Formula  Space group  Case  Theory  Calculated minimum direct band gap [eV]  experiment
Sb2 Se2 Te1  R3m, #160  -  TASK  0.767  -
C15H10O2  P-1, #2  -  evGW0@r2SCAN  3.789  -
Ga2 Se1 Te1  P-6m2, #187  -  HSEsol  0.878  GaTe0.5Se0.5 (alloy, monoclinic, C2/m): band gap = 1.8 eV (nanostructure, photoluminescence)
MgGeP2  I-42d  at 6 GPa  HSE06  1.866  MgGeP2 (sphalerite, F-43m) at ambient pressure: band gap = 2.0 eV